Calculated properties

With rev-vdW-DF2, we obtain for FeCoTe₂ [P4̄m2, no. 115] a min. optical phonon freq. at Γ (imag. as negative) of 90.48 cm-1.
With MACE-MPA-0 (machine-learned potential), we obtain for thortveitite-type indium digermanate [C2/m, no. 12] a V/N of 13.5 Å3/atom. Experiment gives In2Ge2O7 (C2/m) a volume of 12.73 Å³/atom (300 K, diffraction).
Calculations on Sn₄Si₃GeO₁₆ [Pmm2, no. 25] with rigid-ion Morse (force field) yield a V/N of 10.3 Å3/atom.
Calculations on silver gallium ditelluride (AgGaTe₂) [I4̄2d, no. 122] with SevenNet-l3i5 (machine-learned potential) yield a V/N of 31.7 Å3/atom. When it is measured, the volume is 29.51 Å³/atom (diffraction).
With PBE, we obtain for lithium iron arsenide (LiFeAs) [P4/nmm, no. 129] a V/N of 14.6 Å3/atom. When it is measured, the volume is 14.94 Å³/atom (100 K, diffraction).
With PBE, we obtain for the (110) facet of L10 NiPt [P4/mmm, no. 123] (7.7 Å thick film) a work function of 5.25 eV.
Calculations on FePt₂Ni [Pmmm, no. 47] with PBEsol yield an incompressibility of 240 GPa.
Calculations on Sn₅S₉Se [Cm, no. 8] with PBE+D3(BJ) (remark: doubtful) yield a directionally averaged hole effective mass (harmonic mean) of 0.563 m₀.